Calculated properties

Task: estimate the r2SCAN0 result for GaP.
Answer: isotropic shear modulus 61.4 GPa, Young's modulus (isotropic average) 151 GPa, Poisson's ratio of a randomly oriented polycrystal 0.232, stiffness matrix element C11 152 GPa, stiffness matrix element C12 65.1 GPa and stiffness matrix element C13 65.1 GPa
In experiments on GaP (F-43m), the shear modulus is 55.3 GPa (isotropic average of measured elastic constants), the Young's modulus is 142 GPa, the Poisson's ratio is 0.31 (single crystal), the C11 is 140.5 GPa (298 K) and the C12 is 62.03 GPa (zinc blende, 300 K).

Task: estimate the vdW-DF-cx result for rock-salt LaTe [Fm-3m, cubic].
Answer: isotropic shear modulus 23.4 GPa, Young's modulus (isotropic average) 62.2 GPa, Poisson's ratio of a randomly oriented polycrystal 0.333, stiffness matrix element C11 164 GPa, stiffness matrix element C12 11.2 GPa and stiffness matrix element C13 11.2 GPa

Q: What does rVV10 give for B2 TlBr?
A: The isotropic shear modulus is 10.6 GPa, the Young's modulus (isotropic average) is 28.1 GPa, the Poisson's ratio of a randomly oriented polycrystal is 0.327, the stiffness matrix element C11 is 43.5 GPa, the stiffness matrix element C12 is 19.0 GPa and the stiffness matrix element C13 is 19.0 GPa.
When TlBr (Pm-3m) is measured, the shear modulus is 8.9 GPa, the Young's modulus is 23 GPa, the Poisson's ratio is 0.323 (CsCl type, single crystal, 298 K, Hill average of single-crystal constants, ultrasonic pulse), the C11 is 37.8 GPa (cubic, single crystal, 293 K) and the C12 is 14.58 GPa (cubic, single crystal, 298 K).

Q: What does HSE06 give for cubic Hf3N4?
A: The isotropic shear modulus is 129 GPa, the Young's modulus (isotropic average) is 326 GPa, the Poisson's ratio of a randomly oriented polycrystal is 0.259, the stiffness matrix element C11 is 420 GPa, the stiffness matrix element C12 is 127 GPa and the stiffness matrix element C13 is 127 GPa.

Task: estimate the PBE0 result for beta-LiGaO2.
Answer: isotropic shear modulus 52.0 GPa, Young's modulus (isotropic average) 132 GPa, Poisson's ratio of a randomly oriented polycrystal 0.267, stiffness matrix element C11 183 GPa, stiffness matrix element C12 70.7 GPa and stiffness matrix element C13 54.2 GPa

Task: estimate the optB88-vdW result for TbPO4 [I4_1/amd, tetragonal].
Answer: isotropic shear modulus 61.6 GPa, Young's modulus (isotropic average) 162 GPa, Poisson's ratio of a randomly oriented polycrystal 0.318, stiffness matrix element C11 280 GPa, stiffness matrix element C12 29.8 GPa and stiffness matrix element C13 97.3 GPa

Task: estimate the PBE+D3 result for half-Heusler ErPdSb.
Answer: isotropic shear modulus 49.3 GPa, Young's modulus (isotropic average) 127 GPa, Poisson's ratio of a randomly oriented polycrystal 0.290, stiffness matrix element C11 160 GPa, stiffness matrix element C12 71.3 GPa and stiffness matrix element C13 71.3 GPa
As measured, ErPdSb (F-43m) has a Young's modulus of 123 GPa (half-Heusler, polycrystal, spark plasma sintered, PEM).

Task: estimate the rev-vdW-DF2 result for CsCl-type TiCo.
Answer: isotropic shear modulus 59.9 GPa, Young's modulus (isotropic average) 161 GPa, Poisson's ratio of a randomly oriented polycrystal 0.343, stiffness matrix element C11 244 GPa, stiffness matrix element C12 134 GPa and stiffness matrix element C13 134 GPa
In experiments on it, the shear modulus is 54 GPa, the Young's modulus is 143 GPa, the C11 is 203 GPa (rectangular parallelepiped resonance) and the C12 is 129 GPa (rectangular parallelepiped resonance).